Simulation summary

PET-OMat-S (machine-learned potential) run on rock salt strontium monotelluride (Fm3̄m, no. 225), +0.8% isotropic strain within the (001) plane finished: V/N = 39 Å^3/atom
HSE06@PBE run on Rb3NaBr4 (Pm-3m) finished: computed band gap Eg = 5.0 eV
HSE06@PBE run on O3-NaRhO₂, +3% isotropic strain within the (0001) plane finished: computed band gap Eg = 2.7 eV [observed: unstrained NaRhO2 (R-3m): band gap 1.8 eV (298 K, UV-vis diffuse reflectance)]
DFT (PBEsol) run on cadmium dichloride (Pnnm, no. 58), fixed CaCl₂ cell (remark: doubtful: a control may not isolate what it is meant to, or may not be quite as described) finished: shear modulus (VRH average) = 7.43 GPa, VRH Young's modulus = 19.38 GPa
DFT (PBEsol) run on RuCu₂Al (F4̄3m, no. 216) finished: formation energy per atom = -0.1 eV per atom
DFT (PBE) run on Ru₃Pt (P6̄m2, no. 187) finished: N(E) within ~0.2 eV of EF = 0.805 states/eV per atom, mean Fermi speed = 5.051 10⁵ m/s
PET-OMAD-S (machine-learned potential) run on InGa2AlAs4 (P-42m) finished: B0 = 61 GPa
WC+SOC run on potassium metatantalate (Pm3̄m, no. 221), (001) in-plane biaxial strain of +2.4%, no out-of-plane cell relaxation finished: computed smallest valence-to-conduction band gap at the same k-point = 2.414 eV [observed: unstrained KTaO3 (Pm-3m): smallest direct gap 4.35 eV (single crystal, spectroscopic ellipsometry)]